Simulation summary

ordered Al0.25Ga0.75N [No. 156] was studied in DFT (PBE), where its formation energy equals -0.69 eV/atom.
Ga2AlPAs2 [No. 44] was studied in GFN1-xTB (tight binding), where its θD from the mean sound velocity equals 325.0 K.
Within PBE+U, Na2CaVF7 [Imma] is found to have a largest atomic spin magnetic moment of 1.890 Bohr magnetons.
Within DFT (PBE), Zr4CN3 [No. 221] is found to have a formation energy of -1.59 eV/atom.
Within WC, Ta6AlSb [No. 200] (remark: doubtful: it includes the strain energy of another functional's geometry) is found to have a formation energy of -0.12 eV/atom.
Within r2SCAN meta-GGA, TlInSe2 [No. 140] is found to have a shear modulus (VRH average) of 14.11 GPa, a VRH Young's modulus of 36.29 GPa, a stiffness matrix element C11 of 43.31 GPa, a stiffness matrix element C12 of 16.85 GPa and a stiffness matrix element C13 of 15.25 GPa. When it is measured, the C11 is 42.11 GPa (single crystal, ultrasonic pulse-echo overlap), the C12 is 12.59 GPa (single crystal, ultrasonic pulse-echo overlap) and the C13 is 8.93 GPa (single crystal, ultrasonic pulse-echo overlap).
Within rev-vdW-DF2, cubic perovskite LaScO3 is found to have a mean atomic volume of 13.3 Å^3/atom. As measured, LaScO3 (Pnma) has a volume of 13.31 Å³/atom (diffraction).
LaFe12Si6 [No. 166] was studied in DFT (PBE), where its mean atomic volume equals 13.3 Å^3/atom.